scheelite scandium vanadate; HISS; calculated maximum bandgap in the neighbourhood of the Fermi energy 4.947 eV; calculated ε(lowest unoccupied) − ε(highest occupied) 4.947 eV; vs experiment: ScVO4 (I41/amd): optical gap 3.49 eV (77 K, lowest band of the luminescence excitation spectrum)
Ga3RuY3Ge2 (space group P31m), neutral Ge-on-Ga antisite defect (GeGa), cell size N_atoms = 27; r²SCAN; near-Fermi-level density of states (DOS, window half-width ≈ 0.4 eV) 0.268 states/eV per atom
AlHgSCl (space group P3m1), (11-20) slab, 9.1 Å thick; PBEsol; surface formation energy 0.20 J m-2
Au6La5Ca (space group Immm), (100) slab, 7.9 Å thick; r²SCAN; near-Fermi-level density of states (DOS, window half-width ≈ 0.2 eV) 0.788 states/eV per atom